Calculated properties

PBE run on lonsdaleite (C), (10-10) in-plane biaxial strain of -4.5% finished: lattice parameter c = 3.992 Å, mass density = 3.812 g/cm³, average distance from each atom to its closest neighbor = 1.494 Å, shortest C–neighbor distance in the first coordination shell = 1.494 Å, distance from C to its farthest first-shell neighbor = 1.532 Å, strain perpendicular to the (10-10) plane = 0.487 % [measured: unstrained C (P63/mmc): a = 2.52, c = 4.12 Å (diffraction); unstrained C (hexagonal (graphite), P63/mmc): density 2.25 g/cm³]
PBE run on Li2TaNbO6 (space group R-3), (10-10) in-plane biaxial strain of -2% finished: lattice parameter c = 13.57 Å, mass density = 6.031 g/cm³, average distance from each atom to its closest neighbor = 1.969 Å, shortest O–neighbor distance in the first coordination shell = 1.959 Å, distance from O to its farthest first-shell neighbor = 1.994 Å, strain perpendicular to the (10-10) plane = 1.342 %
rev-vdW-DF2 run on GeTiO3 (space group R-3), (0001) in-plane biaxial strain of -2% (remark: doubtful) finished: lattice parameter c = 19.85 Å, strain perpendicular to the (0001) plane = 1.702 %
PBEsol run on CdHgZn2S4 (space group P3m1), +2% biaxial strain in the (10-10) plane finished: lattice parameter c = 13.35 Å, mass density = 5.298 g/cm³, average distance from each atom to its closest neighbor = 2.389 Å, shortest Cd–neighbor distance in the first coordination shell = 2.501 Å, distance from Cd to its farthest first-shell neighbor = 2.534 Å, strain perpendicular to the (10-10) plane = -2.026 %
PBEsol run on LaCeH6 (space group R-3m), -3.6% biaxial strain in the (11-20) plane finished: lattice parameter c = 18.17 Å, mass density = 6.213 g/cm³, average distance from each atom to its closest neighbor = 2.218 Å, shortest H–neighbor distance in the first coordination shell = 2.179 Å, distance from H to its farthest first-shell neighbor = 2.745 Å, strain perpendicular to the (11-20) plane = 2.455 %
rVV10 run on Co2AsBr (space group P3m1), at 4 GPa (remark: doubtful) finished: lattice parameter c = 6.667 Å
PBE run on Zr2PtNiSn2 (space group R3m), +1.5% uniaxial strain along [1-100] finished: lattice parameter c = 21.70 Å, mass density = 8.935 g/cm³, average distance from each atom to its closest neighbor = 2.680 Å, shortest Ni–neighbor distance in the first coordination shell = 2.642 Å, distance from Ni to its farthest first-shell neighbor = 2.746 Å, average Poisson strain = -0.409 %
PBE+D3(BJ) run on B4N3P (space group P3m1) (remark: doubtful: the cell may not be fully relaxed) finished: lattice parameter c = 32.59 Å, mass density = 2.111 g/cm³
r2SCAN run on rutile GeO2 (space group P42/mnm), +1% biaxial strain in the (100) plane finished: lattice parameter c = 2.907 Å, mass density = 6.139 g/cm³, average distance from each atom to its closest neighbor = 1.892 Å, shortest Ge–neighbor distance in the first coordination shell = 1.892 Å, distance from Ge to its farthest first-shell neighbor = 1.910 Å, strain perpendicular to the (100) plane = -1.048 % [measured: unstrained GeO2 (P42/mnm): a = 4.407, c = 2.862 Å (powder); unstrained GeO2 (α, tetragonal, P42/mnm): density 6.239 g/cm³ (293 K)]
PBEsol run on TaMoN2 (space group P-3m1), (10-10) in-plane biaxial strain of +0.8% finished: lattice parameter c = 5.777 Å, mass density = 12.31 g/cm³, average distance from each atom to its closest neighbor = 2.189 Å, shortest Ta–neighbor distance in the first coordination shell = 2.204 Å, distance from Ta to its farthest first-shell neighbor = 2.207 Å, strain perpendicular to the (10-10) plane = -0.579 %
PBEsol run on LiSbS2 (space group R-3m), +2% axial strain in the [11-20] direction finished: lattice parameter c = 18.42 Å, mass density = 4.010 g/cm³, average distance from each atom to its closest neighbor = 2.674 Å, shortest Sb–neighbor distance in the first coordination shell = 2.734 Å, distance from Sb to its farthest first-shell neighbor = 2.747 Å, average Poisson strain = -0.520 %
PBE run on Eu2OTe (space group R-3m), +1.6% axial strain in the [11-20] direction finished: lattice parameter c = 20.76 Å, mass density = 7.677 g/cm³, average distance from each atom to its closest neighbor = 2.747 Å, shortest O–neighbor distance in the first coordination shell = 2.612 Å, distance from O to its farthest first-shell neighbor = 2.700 Å, average Poisson strain = -0.540 %
PBEsol run on HfNbO4 (space group P-4m2), +1.5% axial strain in the [100] direction finished: lattice parameter c = 5.030 Å, mass density = 8.761 g/cm³, average distance from each atom to its closest neighbor = 2.048 Å, shortest Hf–neighbor distance in the first coordination shell = 2.054 Å, distance from Hf to its farthest first-shell neighbor = 2.070 Å, average Poisson strain = -0.464 %
PBEsol run on 2H-BaMnO3 (space group P63/mmc), (10-10) in-plane biaxial strain of -2% (remark: not the ground state) finished: lattice parameter c = 4.755 Å, mass density = 6.069 g/cm³, average distance from each atom to its closest neighbor = 2.077 Å, shortest Mn–neighbor distance in the first coordination shell = 1.899 Å, distance from Mn to its farthest first-shell neighbor = 1.902 Å, strain perpendicular to the (10-10) plane = 1.289 % [measured: unstrained BaMnO3 (BaNiO3 type, P63/mmc): a = 5.7, c = 4.8 Å (low-temperature form); unstrained BaMnO3 (β, hexagonal, P63/mmc): density 6.11 g/cm³ (X-ray density)]
PBE run on Ba2HfZrO6 (space group P4/mmm), +4.5% axial strain in the [100] direction finished: lattice parameter c = 4.185 Å, mass density = 6.915 g/cm³, average distance from each atom to its closest neighbor = 2.279 Å, shortest O–neighbor distance in the first coordination shell = 2.093 Å, distance from O to its farthest first-shell neighbor = 2.157 Å, average Poisson strain = -1.002 %
PBEsol run on MnSe (space group R-3m), (11-20) in-plane biaxial strain of -1% finished: lattice parameter c = 9.049 Å, mass density = 6.064 g/cm³, average distance from each atom to its closest neighbor = 2.621 Å, shortest Mn–neighbor distance in the first coordination shell = 2.621 Å, distance from Mn to its farthest first-shell neighbor = 2.645 Å, strain perpendicular to the (11-20) plane = 0.799 % [measured: unstrained MnSe (Fm-3m): density 5.55 g/cm³ (288 K)]